DFT results

crystal & symmetry & case & theory & remark & result & experiment \\
\hline
PdP₂S₆ & Pmna & - & r²SCANh & - & volume 22.7 Å³ per atom & - \\
ZnGa3Ge4 & Imm2 & - & DFT (PBEsol) & - & formation energy 0.16 eV per atom & - \\
ScCuSnS3 & Ama2 & - & DFT (PBEsol) & without LO-TO splitting & highest zone-center phonon frequency 305 cm⁻¹ & - \\
BeNaAgSiSe₄ & I4̄ & - & DFT-LDA & - & computed band gap 1.33 eV & - \\
Cu₂In & Fd3̄m & - & HSE06 hybrid DFT & - & formation energy -0.05 eV per atom & Cu2In (η, P63/mmc): formation enthalpy = -24 kJ/mol \\
NbV4Ge & Cmmm & - & OFR2 & doubtful: it includes the strain energy of another functional's geometry & formation energy -0.14 eV per atom & - \\
CdZn₃S₃Te & Cm & ε = +3% along [100], all other strain components zero & r2SCAN meta-GGA & - & lowest optical phonon at the zone centre (negative if imaginary) 36.13 cm⁻¹ & - \\
Nb₂PtAl₃ & P6₃/mmc & - & DFT (PBEsol) & - & lowest optical phonon at the zone centre (negative if imaginary) 82.74 cm⁻¹; resistivity from phonons at 300 K (in the basal plane) 32.00 μΩ cm; resistivity from phonons at 300 K (along c) 8.866 μΩ cm; electron-phonon coupling constant λ 0.137; electrons' mean free path at 300 K 16.49 nm & - \\
cubic indium nitride & - & -4.5% equibiaxial strain in (110), other strain components zero & GFN1-xTB (tight binding) & - & energy relative to the unstrained cell 43.23 meV/atom; mean in-plane stress, positive in tension -9.800 GPa & - \\
Ca2GeI6 & R-3m & on the lattice of Sr2GeI6 & rVV10 & - & computed band gap 1.78 eV & - \\
15R-silicon carbide & - & 5 GPa & r2SCAN meta-GGA & - & lattice constant a 3.057 Å; lattice constant c 37.51 Å; density 3.291 g/cm³; mean distance to the nearest neighbour 1.872 Å; shortest distance from Si to its first shell of neighbours 1.870 Å; longest distance from Si to its first shell of neighbours 1.881 Å & SiC (15-layer polytype, R3m) at ambient pressure: a = 3.08, c = 37.7 Å; SiC (15R, R3m) at ambient pressure: density = 3.21 g/cm³ \\
Pb7S2SeTe4 & R3m & - & SCAN & doubtful: it includes the strain energy of another functional's geometry & formation energy -0.48 eV per atom & - \\
CaLiZrIn & F4̄3m & - & optB88-vdW & - & density of states within about 0.2 eV of the Fermi level 0.823 states/eV per atom; mean Fermi velocity 2.243 10⁵ m/s; shear modulus (Hill average) 29.18 GPa; Young's modulus (Hill average) 73.21 GPa; elastic constant C11 73.11 GPa; elastic constant C12 38.02 GPa & - \\
RbK2LaBr6 & R3 & +1% biaxial strain in the (0001) plane & DFT-LDA & - & volume 37.5 Å³ per atom & - \\
MgZn3SSe3 & Pmm2 & - & WC & doubtful: it includes the strain energy of another functional's geometry & formation energy -0.82 eV per atom & - \\
SrSi2 & P4332 & - & PET-OMAD-S (machine-learned potential) & - & volume 22.8 Å³ per atom & volume = 23.26 Å³/atom (diffraction) \\